Simulation summary

We ran r2SCAN on Rb₂NaAuO (space group P4/mmm, No. 123) and found that its average volume per atom is 28.6 A^3/atom. When BaIrSnO₆ (space group P312, No. 149) (fixed BaIrGeO₆ cell) is calculated with r2SCAN, the wavenumber of the lowest-lying optical phonon at the Brillouin zone centre (negative if imaginary) is 92.12 1/cm. We ran B3LYP on defect chalcopyrite MnGa₂Se₄ (-3.6% (001) biaxial strain, out-of-plane dimension fixed) (remark: without LO-TO splitting) and found that its highest phonon wavenumber at q = 0 (without LO–TO splitting) is 253 1/cm. In experiments on unstrained MnGa2Se4 (I-4), the highest zone-centre phonon is 255.3 cm⁻¹ (single crystal, 295 K, polarised Raman). We ran Stillinger-Weber (force field) on wurtzite CdSe (ε_biax = +2% in the (101̄0) plane) and found that its E_strain is 7.268 meV/atom and its mean in-plane stress (negative in compression) is 2.043 GPa. When Nb₃Ge (space group Pm3̄m, No. 221) is calculated with PBEsol+DMFT, the largest screened d-shell local moment in the paramagnetic phase is 0.131 Bohr magnetons, the maximum short-time (τ = 0) d-shell moment is 1.702 Bohr magnetons and the mass enhancement factor is 1.118. When Al₂Ga₂P₃As (space group P3m1, No. 156) is calculated with r2SCAN, the heat of formation is -0.59 eV per atom. We ran PBEsol on rocksalt ZrC (space group Fm3̄m, No. 225) (ε_biax = +1.5% in the (110) plane) and found that its average DOS within approximately ±0.2 eV of the Fermi level is 0.154 states/eV per atom, its average vF is 5.422 10⁵ m/s, its E_strain is 8.959 meV/atom and its mean in-plane stress (negative in compression) is 7.338 GPa. We ran r2SCAN on GaAlNSb (space group Pmc2₁, No. 26) and found that its heat of formation is -0.31 eV per atom. When Pd₂GeO₆ (space group C2/m, No. 12) is calculated with rVV10, the heat of formation is -0.86 eV per atom. We ran r2SCAN on Hf3Pd2 (space group I4/mmm) and found that its average DOS within approximately ±0.4 eV of the Fermi level is 0.808 states/eV per atom and its highest zone-center phonon frequency of the computed cell is 159.2 1/cm. We ran AM05 on KRb₃Pt₂H₄ (space group P4̄m2, No. 115) (under uniaxial strain of -2.4% in the [100] direction, other dimensions fixed) and found that its E_strain is 1.699 meV/atom and its uniaxial normal stress (compression negative) is -0.780 GPa. When PtCd (space group P4/nmm, No. 129) is calculated with r2SCAN, the average volume per atom is 17.6 A^3/atom. We ran CHGNet 0.3.0 (machine-learned potential) on BaSrCa₂O₂Te₂ (space group P3m1, No. 156) (ε_biax = +1.2% in the (0001) plane) and found that its E_strain is 1.362 meV/atom and its mean in-plane stress (negative in compression) is 0.599 GPa. We ran HSE06 on Ca3WO6 (space group P21/c) (+2.25% shear strain between [100] and [010]) and found that its computed Eg^dir is 4.903 eV. We ran PBEsol+SOC on MnAl (space group P4/mmm, No. 123) (under an applied pressure of 10 GPa) and found that its total magnetic moment per atom is 0.89 μB per atom. We ran r2SCAN on Hf₃C₂N (space group P3̄m1, No. 164) (shear strain of +3.6% between the [0001] and [11̄00] directions) (remark: without LO-TO splitting) and found that its highest phonon wavenumber at q = 0 (without LO–TO splitting) is 671 1/cm. We ran DD-r2SCANH+SOC on ZnZrF₆ (space group R3̄, No. 148) and found that its computed Eg^dir is 12.36 eV. When LaAuS₂ (space group C2/m, No. 12) is calculated with LDA (VWN), the computed VBM–CBM gap is 1.44 eV. When AgSr2LaSe4 (space group P2/m) is calculated with PET-OMat-S (machine-learned potential), the wavenumber of the lowest-lying optical phonon at the Brillouin zone centre (negative if imaginary) is -27.79 1/cm. When Rb₃LaCl₆ (space group C2/m, No. 12) is calculated with SevenNet-0 (machine-learned potential) (remark: without LO-TO splitting), the highest phonon wavenumber at q = 0 (without LO–TO splitting) is 231 1/cm. We ran r2SCAN on A15 Mo₃Al (space group Pm3̄n, No. 223) and found that its heat of formation is -0.26 eV per atom. When IrCu2Zn (space group I4/mmm) is calculated with PBEsol, the bulk modulus is 198 GPa. We ran PBEsol on MgAl₂O₄ spinel (ε_biax = -2% in the (110) plane) and found that its computed VBM–CBM gap is 5.31 eV. We ran HISS on Lu₂In₂S (space group R3̄m, No. 166) and found that its computed VBM–CBM gap is 0.00 eV.